Calculated properties

TaPd6Te (space group P4/mmm), neutral C interstitial, 32-atom cell
functional: DFT-HSE06
mean density of states in a window of roughly ±0.4 eV centred on EF: 0.328 states/eV per atom

W2RuCuAl4 (space group Pmm2, #25), point defect Si_{Al} (next to 6 Al, 2 Cu and 4 W), 1 in 16
functional: DFT-r2SCAN
mean density of states in a window of roughly ±0.4 eV centred on EF: 0.451 states/eV per atom

CrPt2Al (space group P4/mmm), neutral Cr vacancy, 32-atom cell
functional: r2SCAN+rVV10
mean density of states in a window of roughly ±0.4 eV centred on EF: 0.465 states/eV per atom
spin polarization P close to the Fermi level: 38.47 %
net spin magnetic moment per cell: 27.1 Bohr magnetons
highest spin magnetic moment among all atomic sites: 3.489 Bohr magnetons

Fe3Ge (space group Pm-3m, #221), point defect Ag_{Fe}, 1 in 24
functional: DFT-r2SCAN
remark: doubtful: it includes the strain energy of another functional's geometry
substitutional energy: 1.70 eV

La2Cu4AsP2 (space group C2221, #20)
functional: DFT-HSE06
remark: doubtful: it includes the strain energy of another functional's geometry
heat of formation: -0.78 eV/atom

MgMnBi2S4Br2 (space group C2/m), (010) surface, 7.8 Å film
functional: r2SCAN+rVV10
remark: not the ground state; doubtful: it includes the strain energy of another functional's geometry
E_surf: 0.56 J/m2

Ni3CuS8 (space group R-3, #148)
functional: DFT-PBEsol
lattice parameter a: 7.895 Å
cell parameter along the c axis: 9.579 Å

BaLa2Pt (space group R-3m, #166), point defect H_{i} (q = 0), 28-atom cell, from the pure elements
functional: DFT-PBEsol
formation enthalpy: -0.80 eV

ordered WS1.5Te0.5 (space group C2/m, #12), free-standing 2D crystal, 4 layers
functional: DFT (LDA)
VBM depth below vacuum: 4.49 eV

Ba3Sr2CaPd3Ag3 (space group C2, #5)
functional: DFT-r2SCAN
average distance d_avg from Sr to the 7 nearest atoms: 3.332 Å
average distance d_avg from Ca to the 7 nearest atoms: 3.274 Å

RuCu5 (space group C2/m), neutral Cu vacancy (next to 12 Cu), 30-atom cell, Ru-rich
functional: DFT-r2SCAN
formation enthalpy: 1.20 eV

Sr2CaGa2P4 (space group P1, #1)
functional: SCAN+rVV10
remark: doubtful: it includes the strain energy of another functional's geometry
heat of formation: -1.01 eV/atom

TiW3 (space group Immm)
functional: PBEsol+DMFT
max. long-lived d moment (PM state): 0.103 Bohr magnetons
maximum instantaneous local moment of a d shell: 1.585 Bohr magnetons
quasiparticle mass enhancement 1/Z: 1.052

Sr2SeBr2 (space group R-3m, #166), free-standing 2D crystal, 2 layers
functional: r2SCAN+D3(BJ)
VBM depth below vacuum: 7.02 eV

Mg5Rh4Pt (110) surface (space group P4/mmm, #123), 8.7 Å film
functional: OFR2
mean density of states in a window of roughly ±0.2 eV centred on EF: 0.683 states/eV per atom

YAu2 (space group I4/mmm, #139), point defect Cd_{Au}, 1 in 18
functional: DFT-r2SCAN
substitutional energy: 0.89 eV

LaFAt2 (space group R3m, #160), free-standing 2D crystal, 1 layer
functional: HSE06+D3
VBM depth below vacuum: 6.37 eV

ordered W0.25Mo0.75Se1.5Te0.5 (space group Cm, #8), point defect Br_{Se} (site 6 of 6), 1 in 12
functional: SevenNet-0+D3(BJ) (machine-learned potential)
substitutional energy: 0.37 eV

Cs2SiH2F4 (010) surface (space group C2/m, #12), 11.8 Å film
functional: optB88-vdW
calculated band gap: 4.84 eV

Fe6CoGe (space group R-3m, #166)
functional: DFT-PBEsol
mean density of states in a window of roughly ±0.4 eV centred on EF: 0.827 states/eV per atom
spin polarization P close to the Fermi level: -21.16 %
highest spin magnetic moment among all atomic sites: 2.414 Bohr magnetons

Rh2O3(II)-type alumina, point defect Zr_{Al}, 1 in 16
functional: DFT-PBEsol
remark: doubtful: the cell isn't fully relaxed
net spin magnetic moment per cell: 0.995 Bohr magnetons
highest spin magnetic moment among all atomic sites: 0.433 Bohr magnetons

TiNb3C2P2 (space group P3m1, #156)
functional: DFT-HSE06
remark: doubtful: it includes the strain energy of another functional's geometry
heat of formation: -1.03 eV/atom

V4InAlC2 (space group P-6m2)
functional: DFT-PBEsol
mean atomic volume: 12.3 Å³/atom

ScFeSi (100) surface (space group I4/mmm, #139), 9.6 Å film
functional: DFT-PBEsol
nearest-neighbor distance averaged over all atoms: 2.415 Å
film thickness (nucleus to nucleus): 7.685 Å
separation of the closest pair of atoms: 2.283 Å

Cs2MnSe2 (space group Ibam)
functional: DFT-r2SCAN
remark: not the ground state
lattice parameter a: 7.591 Å
b-axis length: 14.48 Å
cell parameter along the c axis: 6.779 Å
observed: a = 7.589, b = 14.323, c = 6.684 Å (diffraction, on the paper's own axes)

Ca3ScAu4 (space group P4/mmm, #123), point defect Ag_{Au} (14-fold site), 1 in 16
functional: r2SCAN+SOC
remark: doubtful: it includes the strain energy of another functional's geometry
substitutional energy: 1.07 eV

CaYAuAg (110) surface (space group F-43m, #216), 7.6 Å film
functional: DFT-PBEsol
electron work function: 3.15 eV

Zr3Ir2NiZn2Ga (space group Cm), neutral Ni-on-Zn antisite, 27-atom cell, from the pure elements
functional: MACE-MPA-0 (machine-learned potential)
formation enthalpy: 0.49 eV

Ru3CuAl8 (space group Immm, #71)
functional: AM05
mean density of states in a window of roughly ±0.4 eV centred on EF: 0.254 states/eV per atom

RuRhPtAl3 (010) surface (space group Amm2, #38), 4.2 Å film
functional: mBEEF
remark: doubtful: it includes the strain energy of another functional's geometry
E_surf: 2.30 J/m2

Mg3BN3 (magnesium boron nitride) (space group P4/mmm, #123)
functional: DFT-PBEsol
lowest ω_opt(Γ) (< 0 if imaginary): 144.8 cm⁻¹

La6Sn2NO (space group Fm-3m, #225), point defect Al_{Sn}, 1 in 8
functional: DFT-r2SCAN
lattice parameter a: 10.16 Å
⟨dNN⟩ (dopant site, 12-fold coordination): 3.565 Å
relative change in mean atomic volume: -0.096 %